Computed values

DFT-LDA run on TaTi2NbSi8 (Amm2) (remark: doubtful: it includes the strain energy of another functional's geometry) finished: formation energy from the elements = -0.54 eV per atom
GFN1-xTB (tight binding) run on ordered Ge0.5Si0.5C (P3m1), ε_biax = +1.2% in the (11-20) plane finished: volume per atom = 12.0 Å³/atom
GGA-PBEsol run on niobium vanadium oxide NbVO5 (Cm), ε_biax = -0.8% in the (001) plane finished: volume per atom = 12.8 Å³/atom
r²SCAN run on ideal beta-cristobalite germanium oxide (Fd-3m) finished: volume per atom = 21.3 Å³/atom [lab value: GeO2 (P42/mnm): volume 9.22 Å³/atom (diffraction)]
PBEsol+D3 run on Bi2InSbSe6, sheet (remark: doubtful: it includes the strain energy of another functional's geometry) finished: formation energy from the elements = -0.30 eV per atom
DFT-LDA run on tungsten vanadium sulfide W3VS8 (Pmm2), +1.6% axial strain along [100] at fixed cross-section finished: calculated energy band gap = 0.00 eV
HSE run on AlBN2 (P-6m2) finished: calculated energy band gap = 3.58 eV
MACE-MPA-0+D3(BJ) (machine-learned potential) run on indium scandium oxide In3ScO6 (R3) finished: c44 = 66.30 GPa, Poisson's ratio (Voigt–Reuss–Hill average) = 0.321, polycrystalline longitudinal elastic wave velocity vl = 6.291 km s⁻¹, speed of sound (shear waves, polycrystal) = 3.230 km s⁻¹, elastic Debye temperature θD = 461.6 K